Computed values

LDA gives monoclinic AlCu2ScO4 (space group C2/m) a calculated direct band gap of 2.075 eV. HSE03 gives cubic HfSe2 (space group Pa-3) a calculated direct band gap of 0.616 eV. Measurements on HfSe2 (1T, P-3m1) find a smallest direct gap of 2.02 eV (reflectivity). PBE0 gives BaTiO3 (space group Amm2) (+2.4% biaxial strain in the (001) plane, other dimensions held) a calculated direct band gap of 4.896 eV. Experimentally, unstrained BaTiO3 (tetragonal, P4mm) has a smallest direct gap of 3.13 eV (single crystal, 298 K, from k^2 extrapolation, optical absorption edge). GLLB-SC gives InGaAl2N4 (space group P-42m) (+1.6% uniaxial strain along [001]) a calculated direct band gap of 3.244 eV. HSE06@PBE predicts that monoclinic SnSi3 (space group P2/m) has a calculated direct band gap of 0.781 eV. r²SCAN+D3(BJ) predicts that Ga5AlN6 (space group R3) (+1% uniaxial strain along [0001], other dimensions held) has a calculated direct band gap of 2.756 eV. PBE0@PBE gives rhombohedral AlGaN2 (space group R3m) (+2.25% shear deformation between [11-20] and [1-100]) a calculated direct band gap of 4.590 eV. HSE06 predicts that trigonal AlB2PAs2 (space group P3m1) has a calculated direct band gap of 2.465 eV.